First-principles data

Within rev-vdW-DF2, Pb3GeTe4 in Cm (at 3 GPa) is found to have a ρ_calc of 8.054 g/cm3, a mean nearest-neighbour distance of 3.013 Å and an average Te-site bond length (first coordination sphere) of 3.094 Å.
Within MS2, potassium fluoride (KF) in Fm-3m (at 4 GPa) is found to have an average volume per atom of 17 Å³/atom. Measurements on KF (Fm-3m) at ambient pressure find a volume of 19.11 Å³/atom (diffraction).
ZrHf3Si4 in Pmm2 (on the lattice of ZrTa3Si4) was studied in DFT-PBE, where its calculated Eg equals 0.0 eV.
Within MACE-MPA-0 (machine-learned potential), Sc2InGaO6 in P-6m2 is found to have a bulk modulus B0 of 162 GPa.